Calculated properties

r2SCAN run on Cr5BeB4 [P4/m] finished: volume per atom = 8.5 Å^3/atom
r2SCAN+rVV10 run on Cd3Zn2TeSe4 [Imm2], (010) surface finished: γ_surf = 0.45 J/m2
r2SCAN run on (111)-oriented TcCuAl2 surface [P4/mmm] finished: electron work function = 4.79 eV
r2SCAN+U run on K3FeO4 (potassium ferrate(V)) [Pnma] finished: crystal density = 2.93 g/cm³, energy above the convex hull of competing phases = 3 meV/atom
r2SCAN run on CaGa2Ge2 [P-3m1] finished: crystal density = 4.99 g/cm³, energy above the convex hull of competing phases = 35 meV/atom, cohesive energy = 3.48 eV/atom, N(EF) = 0.15 per eV per atom
r2SCAN+U run on K3MoF6 (potassium hexafluoromolybdate(III)) [Fm-3m] finished: calculated band gap Eg = 3.57 eV
r2SCAN+rVV10 run on HgInAsSe [R3m] finished: crystal density = 6.83 g/cm³, energy above the convex hull of competing phases = 24 meV/atom, cohesive energy = 2.61 eV/atom, N(EF) = 0.00 per eV per atom
r2SCAN+rVV10 run on Y2Si3O9 [P63/mcm] finished: crystal density = 3.64 g/cm³, energy above the convex hull of competing phases = 51 meV/atom, cohesive energy = 6.86 eV/atom
r2SCAN+DMFT at 600 K with a fixed double counting run on Li2V6O13 [C2/m], double counting: fixed, bands: r2scan, kelvin: 600 finished: spectral weight on magnetic ions normalised to the total at the poorer edge of the DMFT energy gap, assigned 0 if there is no gap or a broad band sets it = 0.00 %
r2SCAN run on AlTeI [P21/c] finished: crystal density = 4.11 g/cm³, energy above the convex hull of competing phases = -24 meV/atom, cohesive energy = 3.05 eV/atom
rev-vdW-DF2 run on 2H-molybdenum(IV) selenide finished: E_form = -0.68 eV/atom [expt.: formation enthalpy -234.2 kJ/mol, or -0.8091 eV/atom (powder, 298.15 K, fluorine-combustion calorimetry)]
r2SCAN run on (102)-oriented Be2GeSiP4 surface [I-4] finished: γ_surf = 1.22 J/m2
r2SCAN run on MgMnN2 [R-3m] finished: crystal density = 4.89 g/cm³, energy above the convex hull of competing phases = -163 meV/atom
r2SCAN run on (0001)-oriented LiAsTeO6 surface [P312] finished: γ_surf = 0.26 J/m2
r2SCAN run on KMgCl3 [Pnma] finished: net magnetization = 0.00 μB/atom
r2SCANh run on Sr2FeAlO6 [P4/mmm] finished: E_form = -2.57 eV/atom